Computed values

PET-OMat-S (machine-learned potential) gives TaMo2Si6 (C222) (remark: without LO-TO splitting) a highest optical phonon frequency at Γ of 417 cm⁻¹.
DFT-PBE predicts that Ta4CrGe2Si (I4/mcm) has a lattice parameter a of 10.07 Å and a cell length c of 4.959 Å.
r²SCAN+rVV10 predicts that CoPd2NiGe4 (Pm) (-1% (001) biaxial strain) has a density of states N(E) averaged over approximately EF ± 0.2 eV of 0.295 states/eV per atom.
LAK gives HfTiW2Mo2 (Imm2) (lattice parameters set to HfZrW2Mo2 values) a calculated band gap of 0.0 eV.
TPSS predicts that L12 MnZn3 (remark: not the ground state) has a density of states N(E) averaged over approximately EF ± 0.2 eV of 0.554 states/eV per atom, a Fermi-surface average of vF of 5.023 10⁵ m/s, a spin polarization P close to the Fermi level of -29.43 % and a largest atomic spin magnetic moment of 2.876 Bohr magnetons. In the lab, MnZn3 (α) shows an ordered moment of 2.5 μB (for Mn, neutron diffraction).
HSE03 predicts that α-FeSO4 (+2.4% strain applied along the [100] axis) has a largest atomic spin magnetic moment of 3.722 Bohr magnetons. As measured, unstrained FeSO4 (orthorhombic, Cmcm) has an ordered moment of 4.1 μB (for Fe, 4.2 K).
DFT-PBE predicts that HgSO4 (F-43m) has a cell volume per atom of 26 Å^3/atom. Experimentally, HgSO4 (Pmn21) has a volume of 12.59 Å³/atom (diffraction).
DFT (r2SCAN) predicts that AlGa2Sb3 (I-4m2) has an average electron effective mass of 0.06 mₑ.
DFT-PBEsol predicts that MnCoAl2 (P4/mmm) (-2.4% (110) biaxial strain) has a lattice parameter a of 4.077 Å, a cell length c of 2.767 Å, a mass density of 6.069 g/cc, a mean distance to the closest neighbouring atom of 2.463 Å, a shortest Al–neighbor distance in the first coordination shell of 2.463 Å and a maximum first-shell bond length around aluminum of 2.463 Å.
SevenNet-0 (machine-learned potential) predicts that PbHf2SiO8 (P3m1) has a ΔHf of -2.5 eV atom⁻¹.
vdW-DF2 gives HfGeO4 (Pmn21) an average electron effective mass of 0.65 mₑ.
DFT-PBEsol gives rhodplumsite (Rh3Pb2S2) a lattice parameter a of 5.713 Å, a cell length c of 13.79 Å, a mass density of 10.06 g/cc, a mean distance to the closest neighbouring atom of 2.464 Å, a shortest Rh–neighbor distance in the first coordination shell of 2.312 Å and a maximum first-shell bond length around rhodium of 2.312 Å. Measurements on it find a = 5.696 Å (293 K, X-ray diffraction) and a density of 9.74 g/cm³ (rhodplumsite).
mBJ predicts that LuYO3 (P3m1) has an average electron effective mass of 1.06 mₑ.
DFT-PBE predicts that LaGdO3 (P3m1) (-2% (0001) biaxial strain) has a cell volume per atom of 15 Å^3/atom.
DFT-PBEsol predicts that Pt4B3 (C2/c) has a density of states N(E) averaged over approximately EF ± 0.4 eV of 0.239 states/eV per atom.
GLLB-SC gives MgScSe2I (I-4m2) an average electron effective mass of 0.62 mₑ.